Calculated properties

When GaN: GaN with 1 Mg and 1 Zn added, and 2 Ga and 1 N removed, structure d6d0a7 is calculated with r²SCAN, the energy relative to the initial configuration is -1.02 eV. We ran band alignment in G0W0 (on r2SCAN's bands) on the (02-21) surface of BiIO6 (space group R3) and found that its G₀W₀ ionisation potential (IP) is 8.91 eV and its E_vac − E_CBM (G0W0, most stable face) is 6.21 eV. We ran r2SCAN+rVV10 on the (011) surface of NbPSe (space group Immm) and found that its vacuum work function is 5.35 eV. When intermetallic CaAuPb (space group Pmmn) is calculated with r²SCAN, the density ρ is 9.70 g/cm³, the signed distance to the hull of all other phases (positive above) is -22 meV/atom, the cohesion energy is 3.44 eV per atom and the total DOS at the Fermi energy is 0.30 per eV per atom. When Gd2Fe2I (space group P-6m2) (face: (0 0 1)) is calculated with r2SCAN, with faces that PET-OMat relaxed and DFT didn't, the formation energy ΔE_f of a 5 nm nanocrystal, based on slabs optimized with a machine-learning force field alone is -0.376 eV per atom. We ran r2SCAN+rVV10 on potassium indium sulfide (KIn3S4) (space group I422) and found that its net magnetic moment μ is 0.00 μB/atom. We ran our DFT code (r2SCAN) on Si(111) terminated with 2/3 H and 1/3 SH and found that its electron affinity is 4.26 eV. When the (110) surface of Li2PdSb (space group F-43m) is calculated with r2SCAN+rVV10, the surface energy per unit area is 0.93 J/m^2. When interstitial H in BaLaYMgPo5 (space group Cmc21) is calculated with the study of a defect (r2SCAN+rVV10, against HSE06's band edges), the ΔE_f of the defect at midgap under optimal growth conditions for its formation is 1.57 eV and the ΔE_form(H_i, q = +1) at the VBM is 1.05 eV. When tetragonal dimolybdenum nitride is calculated with r2SCAN+rVV10, the V/N is 11.9 Å³/atom. In the lab, Mo2N (I41/amd) shows a volume of 11.76 Å³/atom (diffraction). We ran our DFT code (PBEsol) on Si: silicon with 2 B added and 3 Si removed, structure adf2cc and found that its energy relative to the initial configuration is -0.32 eV. We ran evGW0 from r2SCAN on Li3Mg2SbTe2 (space group I-4m2) and found that its E_g^dir (evGW₀) is 3.51 eV. When Ba2SiTe4 (space group P21/m) is calculated with r2SCAN+rVV10, the ΔE_f is -1.28 eV per atom. When PbO2 (space group P-3m1) is calculated with optB86b-vdW, the V/N is 14.8 Å³/atom. As measured, PbO2 (P42/mnm) has a volume of 13.87 Å³/atom (diffraction). We ran r²SCAN on the (001) surface of intermetallic Ba2PdAu (space group P21/m) and found that its surface energy per unit area is 0.45 J/m^2. We ran our DFT code (r2SCAN) on WSe2:Nb ([Nb] = 10^20.6 cm⁻³, growth temperature 1100 °C, anion share 0.65) (remark: in holes, at the solubility limit) and found that its log10 of the maximum achievable doping in cm⁻³ is 21.08. When lithium aluminum selenide (Li3AlSe3) (space group Pm) is calculated with r²SCAN, the V/N is 20.8 Å³/atom. We ran RPBE on the (001) surface of ThPd2 (space group I4/mmm) (remark: on (001), nearest to Pd) and found that its dissociative adsorption barrier of gas-phase H2 (RPBE) is 0.21 eV, its H2 dissociation TS energy (RPBE) is 0.21 eV and its DFT-RPBE energy of side-by-side H2 dissociation products is -0.54 eV. We ran r²SCAN on rhodium nickel germanide (Rh2NiGe) (space group Fm-3m) and found that its density ρ is 10.81 g/cm³, its signed distance to the hull of all other phases (positive above) is 35 meV/atom, its cohesion energy is 5.17 eV per atom and its total DOS at the Fermi energy is 1.15 per eV per atom. We ran HSE06 on Ba3In2O5Cl2 (space group I4/mmm) and found that its calculated minimum vertical gap between the valence and conduction bands is 3.86 eV. We ran ΔSCF with r2SCAN (spin-purified singlet) on hexagonal boron nitride doped with carbon at the B(0,0) and N(-1,-2) sites under an applied strain of (+2, +2)% and found that its photon energy of the ZPL is 2.425 eV. We ran PBE on CaAu (space group P21/m) and found that its net magnetic moment μ is 0.00 μB/atom. We ran r²SCAN on lithium lead zinc oxide (Li2PbZnO4) (space group I-4) and found that its density ρ is 5.92 g/cm³, its signed distance to the hull of all other phases (positive above) is 30 meV/atom and its cohesion energy is 3.92 eV per atom. We ran r2SCAN+rVV10 on bismuth copper telluride (BiCuTe2) (space group P-3m1) and found that its V/N is 28.9 Å³/atom. When NV⁻ in diamond with cap Ge and side Si at (−1, +2, −1.5)% strain is calculated with our DFT code (PBE, 216 sites), the zero-field splitting D is 2176 MHz and the dipolar coupling constant b for ¹³C on site C1 is 23.1 MHz. When rhodium tin telluride (RhSnTe2) (space group R-3m) is calculated with r²SCAN, the density ρ is 7.94 g/cm³, the cohesion energy is 3.50 eV per atom and the total DOS at the Fermi energy is 0.697 per eV per atom. We ran r2SCAN solubilities by mass action, with pair-diffusion equations on 30 nm Ge:P ([P] = 4×10²⁰ cm⁻³) on Ge:Ga ([Ga] = 1×10¹⁷ cm⁻³) after a 800 °C/10 s anneal and found that its active dopant concentration at the surface is 7.37 10¹⁹ cm⁻³. When HfO2: monoclinic HfO2 with 2 Ta added, and 2 Hf and 1 O removed, in charge state +2, structure a852cc is calculated with our DFT code (PBEsol), the energy relative to the initial configuration is -0.60 eV. We ran r²SCAN on Ru2Si (space group Pnma) and found that its ΔE_f is -0.40 eV per atom. When TiSe3 (space group P21/m) is calculated with vdW-DF-cx, the calculated band gap is 0.00 eV. When the (100) surface of Nb4CuSiSb2 (space group I4/mcm) is calculated with r²SCAN, the vacuum work function is 4.17 eV. We ran VASP (PBEsol with hybrid band edges) on MoS2–WS2 alloy (30% WS2) doped with Nb to 10^20.7 cm⁻³, grown at 1100 °C, anion share 0.88 and a hydrogen partial pressure of 10^−4 bar, with a post-growth anneal at 675 °C (remark: hydrogen from H2 or its compound with the anion, whichever gives it the lower chemical potential; in holes, at the solubility limit) and found that its log10 of the maximum achievable doping in cm⁻³ is 20.55.